Crystal & Symmetry & System & Method & Remark & Result & measured \\
\hline
ZrGe$_2$O$_6$ & C222 & - & rigid-ion Morse (force field) & without LO-TO splitting & highest zone-center phonon frequency 1058 cm-1 & - \\
LiBaGaP2 & I-4m2 & +2% uniaxial strain along [001], other dimensions held & HSE06@PBE & - & calculated smallest direct gap 1.347 eV & - \\
ZnTiWO$_6$ & Cm & +2% uniaxial strain along [100], other dimensions held & PBE & doubtful & hole mass (harmonic mean over directions) 1.964 m_e & - \\
CrVO3 & R3c & -0.5% biaxial strain in the (0001) plane & PBEsol & - & volume 9.3 Å³/atom & - \\
HfPtS$_4$ & P3m1 & on the lattice of HfSnS4 & r2SCAN+rVV10 & doubtful & hole mass (harmonic mean over directions) 1.632 m_e & - \\
PtSn4 & Ccce & +1.5% biaxial strain in the (001) plane, other dimensions held & r2SCAN & - & mean distance to the nearest neighbour 2.823 Å; shortest distance from Pt to its first shell of neighbours 2.823 Å; longest distance from Pt to its first shell of neighbours 2.834 Å & - \\
K2SnGeCl6 & Pm & +1.5% biaxial strain in the (100) plane, other dimensions held & r2SCAN & - & calculated band gap 3.44 eV & - \\
HfSi2O6 & C222 & - & PBEsol & doubtful & calculated smallest direct gap 5.156 eV & - \\
zinc-blende ZnS & - & -1.5% biaxial strain in the (001) plane & BLYP & - & calculated smallest direct gap 1.802 eV & unstrained ZnS (F-43m): band gap 3.7 eV (295 K, optical transmission) \\
AgInPBr & P2/m & at 1.5 GPa & PBEsol & - & volume 21.2 Å³/atom & - \\
ordered NbAs$_{0.5}$P$_{0.5}$ & Imm2 & +1% biaxial strain in the (001) plane & PBE & - & volume 17.0 Å³/atom & - \\
HgCd2SSe2 & Imm2 & - & PBE & - & formation energy -0.47 eV/atom & - \\
CaMg$_2$Bi$_2$ & P$\bar{3}$m1 & +1% biaxial strain in the (0001) plane, other dimensions held & PBEsol & without LO-TO splitting & highest zone-center phonon frequency 229 cm-1 & - \\
γ-Fe & - & - & MACE-MPA-0 (machine-learned potential) & not the ground state & volume 10.3 Å³/atom & volume 11.58 Å³/atom (diffraction) \\
Fe$_2$CoNi & P4mm & +1.5% uniaxial strain along [110] & PBEsol & - & lattice constant a 2.908 Å; lattice constant c 15.67 Å; density 8.625 g/cm³; mean distance to the nearest neighbour 2.420 Å; shortest distance from Fe to its first shell of neighbours 2.407 Å; longest distance from Fe to its first shell of neighbours 2.908 Å & - \\
K2PtC2 & P-3m1 & -2% biaxial strain in the (0001) plane & PET-OMat-S+D3(BJ) (machine-learned potential) & - & volume 22.6 Å³/atom & - \\
BaPb$_2$Sn$_3$O$_9$ & P4/mmm & +1% biaxial strain in the (001) plane & PBEsol & - & calculated band gap 0.39 eV & - \\
NaBiS$_2$ & R$\bar{3}$m & - & GW (G0W0@PBE) & - & calculated band gap 2.15 eV & NaBiS2 (alloy, Fm-3m): band gap 1.4 eV (nanostructure, optical absorption) \\
Mg6SSe3Te2 & P3m1 & - & r2SCAN & - & density 3.325 g/cm³; mean distance to the nearest neighbour 2.579 Å; lattice constant a 4.299 Å; lattice constant c 20.90 Å; mean distance from the Mg site to its 4 nearest neighbours 2.631 Å & - \\
In3PAs2 & I-4m2 & - & GFN1-xTB (tight binding) & - & volume 27.5 Å³/atom & - \\
ordered Cs$_{0.6}$Na$_{0.4}$Br & I4/mmm & - & PBEsol & - & lowest optical phonon at the zone centre (negative if imaginary) -72.03 cm⁻¹ & - \\
AuSn$_2$ & I4/mmm & -1.2% biaxial strain in the (001) plane & PET-MAD-S 1.6 (machine-learned potential) & - & volume 23.2 Å³/atom & unstrained AuSn2 (Pbca): volume 23.72 Å³/atom (diffraction) \\
Li2PdIn & F-43m & - & r2SCAN & - & density of states within about 0.2 eV of the Fermi level 0.353 states/eV per atom; mean Fermi velocity 9.325 10⁵ m/s & - \\
Sn$_2$GePb & P3m1 & -1% uniaxial strain along [0001] & PBEsol & - & density of states within about 0.2 eV of the Fermi level 0.196 states/eV per atom; mean Fermi velocity 3.937 10⁵ m/s; uniaxial stress, positive in tension -0.712 GPa & - \\